Computed values

* LiYPdGe (F-43m, #216): DFT (PBEsol) bulk modulus 97 GPa
* AgInS2O8 (C2/m, #12): SevenNet-0 (machine-learned potential) bulk modulus 30 GPa
* Cd3PbS4 (Pm-3m, #221): BLYP bulk modulus 54 GPa
* ordered Si0.25Sn0.25Ge0.5O2 (Imm2, #44): PET-MAD-S 1.6 (machine-learned potential) bulk modulus 241 GPa
* BeInAlSe2S2 (C2): DFT (PBEsol) bulk modulus 48 GPa
* Ga3AlPBi3 (Amm2, #38): PET-OMat-S (machine-learned potential) bulk modulus 40 GPa
* NaLi3H4 (Pm-3m): PET-OMAD-S (machine-learned potential) bulk modulus 39 GPa
* CaCd3O4 (Pmmm, #47): DFT (PBEsol) bulk modulus 136 GPa
* MoAu8 (I4/mmm): EAM (force field) bulk modulus 160 GPa
* V3Rh2Pt (P4/mmm, #123): DFT (PBEsol) bulk modulus 262 GPa
* ordered CuAl0.5Ga0.5S0.5Te1.5 (P1, #1): PET-MAD-S 1.6 (machine-learned potential) bulk modulus 58 GPa
* Mg2YZn3 (P4/mmm, #123): DFT (PBEsol) bulk modulus 59 GPa
* ordered In0.4Ga0.4Al0.2P (Imm2, #44): DFT (PBEsol) bulk modulus 77 GPa
* Zr3Au6Fe2Co (C2/m, #12): DFT (r2SCAN) bulk modulus 175 GPa
* WPd3Cu2 (P4/mmm): DFT (PBEsol) bulk modulus 211 GPa
* Sr3Ca3Pt3AgAu2 (C2, #5): SevenNet-0 (machine-learned potential) bulk modulus 50 GPa
* kesterite-type Li2CuPS4: PET-OMAD-S+D3(BJ) (machine-learned potential) bulk modulus 53 GPa
* rock-salt MgSe: PET-OMAD-S (machine-learned potential) bulk modulus 63 GPa [expt.: bulk modulus 62.8 GPa (powder, energy-dispersive X-ray diffraction under pressure)]
* hcp Pb, relaxed from hcp: DFT (r2SCAN) bulk modulus 45 GPa [expt.: bulk modulus 46.63 GPa (hcp, high-pressure phase, extrapolated to zero pressure, diamond anvil XRD)]
* Ba2TcH7 (Cm, #8): hybrid DFT (HSE06) bulk modulus 38 GPa
* Sc2SnN (R-3m, #166): DFT (PBEsol) bulk modulus 116 GPa
* PtH2Br2 (Cmmm, #65): rVV10 bulk modulus 27 GPa
* Zr2AuAs4 (P-4m2): DFT (PBEsol) bulk modulus 121 GPa
* Rb2AgAuTe2 (P-6m2, #187): DFT (PBEsol) bulk modulus 29 GPa
* MgZr3As (Pm-3m, #221): hybrid DFT (HSE06) bulk modulus 94 GPa
* Rh3PdPt2O6 (C2/m, #12): MACE-MPA-0 (machine-learned potential) bulk modulus 147 GPa
* Y2ZnAl3 (P63/mmc): hybrid DFT (HSE06) bulk modulus 77 GPa
* NaAgSe (Cmme, #67): DFT (r2SCAN) (remark: doubtful: it relaxed to a cell whose proportions differ from the given one's by over 8%) bulk modulus 26 GPa
* TaMoN (P4/nmm, #129): PET-OMAD-S (machine-learned potential) bulk modulus 307 GPa
* LaPd2Al (R-3m, #166): HISS bulk modulus 89 GPa
* InAl2NP2 (Imm2): PET-MAD-S 1.6 (machine-learned potential) bulk modulus 97 GPa
* InCuHfSe3 (Cmcm, #63): DFT (PBEsol) bulk modulus 43 GPa